Computed values

Experimentally, GaN (P63mc) has a volume of 11.52 Å³/atom (diffraction). r2SCAN, at 300 K with vibrations predicts that GaN (gallium mononitride) has an average volume per atom of 11 Å^3/atom.
Experimentally, LiMgVO4 (Cmcm) has a volume of 10.80 Å³/atom (293 K, diffraction). r2SCAN0 gives orthorhombic LiMgVO$_4$ in Cmcm an average volume per atom of 10 Å^3/atom.
In experiments on Tl3AsSe3 (R3m), the volume is 28.50 Å³/atom (diffraction). AM05 gives rhombohedral Tl$_3$AsSe$_3$ (thallium arsenic selenide) in R3m an average volume per atom of 29 Å^3/atom.
In experiments on K (Im-3m), the volume is 72.23 Å³/atom (78 K, diffraction). r2SCAN+D4 gives cubic K (elemental potassium) in Im$\bar{3}$m an average volume per atom of 76 Å^3/atom.
In the lab, GdFeO3 (Pnma) shows a volume of 11.50 Å³/atom (diffraction). PBE+D3 predicts that orthorhombic gadolinium ferrite has an average volume per atom of 11 Å^3/atom.
Experimentally, In2BP3O12 (P63/m) has a volume of 12.42 Å³/atom (293 K, diffraction). r2SCAN0 predicts that hexagonal In$_2$BP$_3$O$_{12}$ in P6$_3$/m has an average volume per atom of 12 Å^3/atom.
As measured, FeTe (P63/mmc) has a volume of 17.67 Å³/atom (diffraction). BEEF-vdW predicts that tetragonal ferrous telluride in P4/nmm has an average volume per atom of 25 Å^3/atom.
Experimentally, Rb4Ge(P2S6)2 (C2/c) has a volume of 27.35 Å³/atom (293 K, diffraction). r2SCAN+D4 predicts that Rb4Ge(P2S6)2 in C2/c has an average volume per atom of 27 Å^3/atom.
Experiment gives AgGaTe2 (I-42d) a volume of 29.51 Å³/atom (diffraction). r2SCAN0 predicts that AgGaTe2 in I-42d has an average volume per atom of 30 Å^3/atom.
Measurements on ZnGeN2 (Pna21) find a volume of 11.40 Å³/atom (diffraction). DFT (PBEsol) gives orthorhombic ZnGeN2 in Pna21 an average volume per atom of 11 Å^3/atom.
In experiments on Tl2SeO4 (Pnma), the volume is 18.91 Å³/atom (diffraction). SCAN predicts that beta-K2SO4-type thallous selenate has an average volume per atom of 19 Å^3/atom.
Experiment gives CoCl2 (R-3m) a volume of 21.09 Å³/atom (diffraction). vdW-DF3-opt2 predicts that CdCl2-type cobaltous chloride has an average volume per atom of 20 Å^3/atom.
In experiments on KNbO3 (P4mm), the volume is 12.98 Å³/atom (diffraction). PBE+D3 gives cubic KNbO$_3$ (potassium metaniobate) in Pm$\bar{3}$m an average volume per atom of 13 Å^3/atom.
r2SCAN meta-GGA predicts that orthorhombic LaTe$_3$ (lanthanum tritelluride) in Cmcm has an average volume per atom of 33 Å^3/atom.
As measured, CdMoTeO6 (P-421m) has a volume of 14.07 Å³/atom (293 K, diffraction). vdW-DF2 gives CdMoTeO6 in P-421m an average volume per atom of 15 Å^3/atom.
In experiments on AgPd(IO3)3 (P-1), the volume is 15.61 Å³/atom (173 K, diffraction). vdW-DF3-opt2 predicts that triclinic AgPd(IO$_3$)$_3$ in P$\bar{1}$ has an average volume per atom of 15 Å^3/atom.